rev-vdW-DF2 predicts that Hf2TiSiO8 in P2/m, monoclinic has a computed band gap of 2.1 eV. HSE06+D3 predicts that Sb2S3 in P2_1/m, monoclinic has a computed band gap of 1.5 eV. As measured, Sb2S3 (orthorhombic stibnite, Pnma) has a band gap of 1.7 eV (single crystal, optical absorption).